First-principles data

According to LAK, Al4PAs3 (Amm2) (at 6 GPa) has an average volume per atom of 21.3 Å^3/atom. At the PET-OMat-S (machine-learned potential) level, Mg2Cd3S5 (R3m, no. 160) shows an average volume per atom of 24.9 Å^3/atom. At the HSE06+D3 level, β-indium monoselenide shows an average volume per atom of 30.3 Å^3/atom. According to DFT (PBEsol), Sc2IrZn (Fm-3m) has an average volume per atom of 16.9 Å^3/atom. At the HISS level, PbSc2SnO6 (R3) shows an average volume per atom of 12.9 Å^3/atom. At the DFT (PBEsol) level, magnesium silicon nitride (R-3m, no. 166) shows an average volume per atom of 13.0 Å^3/atom. At the DFT (PBEsol) level, rock-salt TiN (Fm-3m) (+1.2% biaxial strain in the (111) plane) shows an average volume per atom of 9.4 Å^3/atom. When unstrained TiN (Fm-3m) is measured, the volume is 9.51 Å³/atom (diffraction). At the DFT (LDA) level, Ni2In-type CaH2 (P63/mmc) (started as P63/mmc) shows an average volume per atom of 10.2 Å^3/atom. In experiments on CaH2 (Pnma), the volume is 12.23 Å³/atom (293 K, diffraction). According to DFT (r2SCAN), NaHgInBr6 (P312, no. 149) has an average volume per atom of 31.1 Å^3/atom. At the BEEF-vdW level, HfPtS3Se (P3m1, no. 156) shows an average volume per atom of 23.8 Å^3/atom. According to DFT (PBEsol), TeSeO6 (R-3) has an average volume per atom of 10.6 Å^3/atom. At the BEEF-vdW level, Cd3Sc3Sb3SeS2 (Cm, no. 8) shows an average volume per atom of 32.4 Å^3/atom. According to SevenNet-l3i5 (machine-learned potential), La2AuGe (Fm-3m) has an average volume per atom of 27.0 Å^3/atom. At the DFT (LDA) level, In2SnGeTe6 (P31m, no. 157) shows an average volume per atom of 31.6 Å^3/atom. At the DFT (r2SCAN) level, HfTiInN (P-3m1, no. 164) shows an average volume per atom of 15.6 Å^3/atom. According to PET-OMAD-S (machine-learned potential), zinc-blende GaSb (F-43m) has an average volume per atom of 28.5 Å^3/atom.